DFT results

At the DFT (r2SCAN) level, Ti4CO5 (C2) shows a V/N of 10.5 A^3/atom.
According to r2SCAN+rVV10, InIBr (C2) has a V/N of 39.8 A^3/atom.
According to DFT (r2SCAN), Hf7As4 (C2/m) has a V/N of 19.1 A^3/atom.
At the DFT (r2SCAN) level, MgIrSi (Pnma) shows a V/N of 15.4 A^3/atom.
According to r2SCAN+rVV10, trigonal Na4Ti5O12 has a V/N of 11.0 A^3/atom. In the lab, Na4Ti5O12 (P3) shows a volume of 11.15 Å³/atom (295 K, diffraction).
According to r2SCAN+rVV10, CaGeI4 (C2/m) has a V/N of 37.9 A^3/atom.
According to r2SCAN+rVV10, olivine-type Mg2GeSe4 has a V/N of 23.6 A^3/atom.
According to DFT (r2SCAN), HoNi5Si2 (Immm) has a V/N of 13.0 A^3/atom.